DFT results

crystal; space group; case; theory; remark; result; measured
tetragonal YSc2In3N6; No. 107; -; PET-OMAD-S (machine-learned potential); -; "Hill-averaged shear modulus G_H 108.1 GPa; Young's modulus (Voigt–Reuss–Hill average) 269.3 GPa; highest Gamma-point phonon wavenumber of the calculated cell 616.0 cm^-1; E − E(P4mm order, 40% unlike pairs) -4.320 meV per atom; Poisson's ratio (Voigt–Reuss–Hill average) 0.246; isotropic aggregate V_P 6.889 km/s"; -
trigonal Ti2N; No. 164; -; GFN1-xTB (tight binding); without LO-TO splitting; highest-frequency Γ mode without LO–TO splitting 364 cm^-1; -
cubic ordered InSb0.25P0.75; No. 215; -; RPBE; doubtful: it includes the strain energy of another functional's geometry; formation energy per atom -0.19 eV per atom; -
cubic PbHfO3; No. 221; -; HSE06 hybrid DFT; -; calculated bandgap 3.52 eV; PbHfO3 (perovskite, Pbam): band gap = 3.4 eV (optical measurement)
monoclinic ordered Ge0.75Si0.25O2; No. 10; biaxial ε_∥ = -1%, (100) plane; PET-MAD-S 1.6+D3(BJ) (machine-learned potential); -; "strain energy per atom 2.492 meV per atom; mean in-plane stress σ_∥ (positive = tensile) -4.519 GPa"; -
rhombohedral PbSi4C5; No. 160; biaxial ε_∥ = +2.4%, (0001) plane; GFN1-xTB (tight binding); -; average electron effective mass 0.43 m0; -
hexagonal Ta2NbC3; No. 190; -; PET-OMat-S (machine-learned potential); -; formation energy per atom -0.15 eV per atom; -
trigonal ordered Mg0.5Zn0.5O; No. 156; -; DFT-LDA; -; calculated bandgap 1.23 eV; Mg0.5Zn0.5O (alloy, P63mc): band gap = 4.5 eV (film)
cubic Mg3Cr4O6F6; No. 217; -; r2SCAN meta-GGA; -; max. atomic spin moment m_s 2.940 Bohr magnetons; -
orthorhombic ordered Si0.5Ge0.5; No. 51; -; GFN1-xTB (tight binding); -; volume per atom 23.1 Å³/atom; -
rhombohedral NbSiC2; No. 160; +2.25% shear, axes [1-100] and [11-20]; PET-OMAD-S (machine-learned potential); -; "strain energy per atom 1.938 meV per atom; stress in shear 2.421 GPa"; -
tetragonal ordered Na2S0.5Se0.5; No. 123; under biaxial strain of +2% in the (001) plane, other dimensions fixed; DFT (PBEsol); -; average electron effective mass 0.25 m0; -
tetragonal SrMnSi2; No. 139; at 4 GPa; DFT (PBE); -; volume per atom 20.1 Å³/atom; -
RuTaO4; Cmmm; -; SCAN; -; net magnetization 0.17 μB per atom; -
MgY; P-6m2; -; WC; -; calculated bandgap 0.00 eV; -
tetragonal Li2BiNbO6; No. 83; at 4 GPa; DFT (PBEsol); -; volume per atom 11.7 Å³/atom; -
rhombohedral ZrRuN2; No. 166; under uniaxial strain of -1.5% in the [11-20] direction; SevenNet-0+D3(BJ) (machine-learned potential); without LO-TO splitting; highest-frequency Γ mode without LO–TO splitting 390 cm^-1; -
monoclinic Hf2ZrSiO8; No. 8; at 7.5 GPa; DFT (PBE); doubtful; m_h* (harmonic average over directions) 2.507 m0; -
beta-Ag2Te; -; -; DFT (PBE); -; calculated bandgap 0.00 eV; band gap = 0.02 eV
WZ InAs; -; -; DFT (PBEsol); -; bulk modulus 56 GPa; InAs (F-43m): bulk modulus = 58.4 GPa
orthorhombic PbGeO3; No. 63; -; PBE+D3(BJ); -; bulk modulus 109 GPa; PbGeO3 (Pm-3m): bulk modulus = 196 GPa (powder, Birch-Murnaghan fit to diamond-anvil-cell P-V data)
monoclinic ordered WSe1.5S0.5; No. 8; biaxial ε_∥ = +3%, (100) plane; r2SCAN+rVV10; -; calculated bandgap 0.68 eV; -
tetragonal LaZnSbSe; No. 129; -; DFT (PBE); -; lowest optical-branch frequency at the BZ center (negative for an imaginary mode) 38.89 cm^-1; -
rhombohedral ordered Mg0.2Zn0.8O; No. 160; -; DFT (PBEsol); -; "C13 93.93 GPa; C33 226.5 GPa; C44 34.90 GPa"; -